Benchmark for Au2P3 (C2/m)

Volume
- calculated, vdW-DF-cx: 18.91 Å³/atom
- calculated, LAK: 20.3 Å³/atom
- calculated, r²SCAN: 19.21 Å³/atom
- calculated, r²SCAN+rVV10: 18.93 Å³/atom
- calculated, PET-OMat-S (machine-learned potential): 19.36 Å³/atom
- calculated, SevenNet-0 (machine-learned potential): 19.56 Å³/atom
- calculated, PBE: 19.52 Å³/atom
- calculated, PET-MAD-S 1.6 (machine-learned potential): 19.13 Å³/atom
- calculated, LDA: 18.11 Å³/atom
- calculated, SevenNet-l3i5 (machine-learned potential): 19.63 Å³/atom
- calculated, PBEsol: 18.75 Å³/atom
- lab: 18.77 Å³/atom (diffraction)

Formation energy
- calculated, SevenNet-0 (machine-learned potential): -0.145 eV/atom
- calculated, r²SCAN: -0.166 eV/atom
- calculated, PBEsol: -0.12 eV/atom
- calculated, SevenNet-l3i5 (machine-learned potential): -0.131 eV/atom
- calculated, PET-OMat-S (machine-learned potential): -0.155 eV/atom
- calculated, r²SCAN+rVV10: -0.143 eV/atom
- lab: -97.5 kJ/mol, or -0.202 eV/atom (formation enthalpy, one of two discordant reported values)
- lab: -102.5 kJ/mol, or -0.2125 eV/atom (formation enthalpy, 298 K)